{"compound": "LaCrO4", "space_group": "P21/c", "method": "hybrid DFT (HSE06)", "formation energy from the elements [eV/atom]": -2.6}
{"compound": "InGd3O6", "space_group": "R-3", "method": "DFT (r2SCAN)", "D_calc [g/cm^3]": 7.53, "E_hull (compound itself excluded from the hull) [meV/atom]": 8, "cohesive energy (E_coh) [eV/atom]": 6.39}
{"compound": "SnAl4O7", "space_group": "Pmn2_1", "method": "DFT (r2SCAN)", "mean atomic volume [Å3/atom]": 14}
{"compound": "MgAl2S4", "space_group": "I-4", "lab value": "MgAl2S4 (Pnma): volume = 19.10 Å³/atom (diffraction)", "method": "r2SCAN+rVV10, at 300 K with vibrations", "V(300 K) from r2SCAN with phonon contributions [Å3/atom]": 21.99}